Benchmark for C7H5O2I (P21)

Volume: calculated: HSE06+D3(BJ) 11.73 Å³/atom; r2SCAN+D3(BJ) 11.69 Å³/atom; rVV10 11.68 Å³/atom; PET-MAD-S 1.6+D3(BJ) (machine-learned potential) 11.72 Å³/atom; r2SCAN+rVV10 11.54 Å³/atom; r2SCAN+rVV10+SOC 11.54 Å³/atom; PET-OMat-S+D3(BJ) (machine-learned potential) 11.52 Å³/atom; HSE06+D3 12.06 Å³/atom | expt.: 11.98 Å³/atom (153 K, diffraction)